Calculated properties

vdW-DF2 run on tetragonal Zn4PbSe5 [I4/mmm], at 1.5 GPa finished: mean atomic volume = 23.7 Å3/atom
Stillinger-Weber (force field) run on trigonal ZnCd7S8 [P3m1] finished: mean atomic volume = 24.1 Å3/atom
DFT (r2SCAN) run on tetragonal SnPbCs2Br6 [I4/mmm] finished: mean atomic volume = 40.8 Å3/atom
DFT (PBE) run on orthorhombic Cu7MnSb4 [Amm2] finished: mean atomic volume = 16.8 Å3/atom
PET-OMat-S (machine-learned potential) run on LaBiAl2O6 [I-42m] finished: mean atomic volume = 11.1 Å3/atom
DFT (PBE) run on tetragonal Ni3Pt2Fe3 [P-4m2] finished: mean atomic volume = 12.6 Å3/atom
rigid-ion Morse (force field) run on Ba2SnTiO6 [P4/mmm], +1% biaxial strain in the (110) plane finished: mean atomic volume = 13.6 Å3/atom
DFT (r2SCAN) run on hexagonal LaB2 [P6/mmm] finished: mean atomic volume = 13.8 Å3/atom
MACE-MPA-0 (machine-learned potential) run on orthorhombic MoW3O12 [Pmm2], -1.6% biaxial strain in the (001) plane finished: mean atomic volume = 14.3 Å3/atom
PET-MAD-S 1.6 (machine-learned potential) run on rock-salt scandium nitride [Fm-3m] finished: mean atomic volume = 11.2 Å3/atom; vs lab value: volume = 11.39 Å³/atom (diffraction)
DFT (PBE) run on tetragonal SnZrBa2O6 [P4/mmm] finished: mean atomic volume = 14.9 Å3/atom
DFT (PBE) run on cubic rhodium (Rh) [Fm-3m], at 2.5 GPa finished: mean atomic volume = 13.9 Å3/atom; vs lab value: Rh (Fm-3m) at ambient pressure: volume = 13.75 Å³/atom (diffraction)
GFN1-xTB (tight binding) run on tetragonal SnSi4C5 [I-4], at 6 GPa finished: mean atomic volume = 11.3 Å3/atom
DFT (PBE) run on hexagonal CdMgC12 [P6/mmm] (remark: doubtful: it relaxed to a cell whose proportions differ from the given one's by over 8%) finished: mean atomic volume = 13.3 Å3/atom
PBE+U run on orthorhombic Ni2Cd4O7 [Cmce] finished: mean atomic volume = 12.4 Å3/atom
DFT (PBE) run on trigonal Zn6SeS2Te3 [P31m] finished: mean atomic volume = 25.2 Å3/atom
PET-MAD-S 1.6+D3(BJ) (machine-learned potential) run on tetragonal AlGa4N5 [I-4] finished: mean atomic volume = 11.1 Å3/atom
MACE-MPA-0 (machine-learned potential) run on cubic Al4AsP3 [P-43m], +1.5% biaxial strain in the (111) plane finished: mean atomic volume = 21.7 Å3/atom
DFT-LDA run on SnSi3 [R3m], +1.5% biaxial strain in the (0001) plane finished: mean atomic volume = 23.7 Å3/atom
MEAM (force field) run on monoclinic Cu3Pt [C2/m], -1.5% biaxial strain in the (100) plane finished: mean atomic volume = 12.6 Å3/atom
DFT (PBE) run on monoclinic GeSiO4 [P2] finished: mean atomic volume = 13.8 Å3/atom
DFT (PBEsol) run on Ni2PAs [C2/m], +2.4% biaxial strain in the (100) plane finished: mean atomic volume = 13.3 Å3/atom
PET-MAD-S 1.6+D3(BJ) (machine-learned potential) run on rhombohedral LiAsNF [R3m] finished: mean atomic volume = 12.0 Å3/atom
DFT-LDA run on rutile tin dioxide [P42/mnm], +3% biaxial strain in the (001) plane finished: mean atomic volume = 12.4 Å3/atom; vs lab value: unstrained SnO2 (P42/mnm): volume = 11.91 Å³/atom (diffraction)
PW91 run on tetragonal Al2Ni [I4/mmm] finished: mean atomic volume = 13.4 Å3/atom
MACE-MPA-0 (machine-learned potential) run on monoclinic W4GeSi7 [Pm], -0.8% biaxial strain in the (001) plane finished: mean atomic volume = 13.6 Å3/atom
DFT (PBEsol) run on 4H-zinc sulfide, +1.2% biaxial strain in the (0001) plane finished: mean atomic volume = 19.5 Å3/atom; vs lab value: unstrained ZnS (4-layer polytype, P63mc): volume = 19.81 Å³/atom (diffraction)
PET-OMAD-S (machine-learned potential) run on rhombohedral ZnMgSe2 [R3m], at 3 GPa finished: mean atomic volume = 23.0 Å3/atom
r²SCAN+rVV10 run on BaO [P4/nmm] finished: mean atomic volume = 20.5 Å3/atom
SevenNet-l3i5 (machine-learned potential) run on trigonal AlCu2Ag [P3m1], at 2.5 GPa finished: mean atomic volume = 13.8 Å3/atom
DFT (PBEsol) run on monoclinic Sn2Ni3Ag3 [Pm] finished: mean atomic volume = 15.3 Å3/atom
DFT (PBE) run on tetragonal NbNa3O8 [I-42m], -1% biaxial strain in the (001) plane finished: mean atomic volume = 12.9 Å3/atom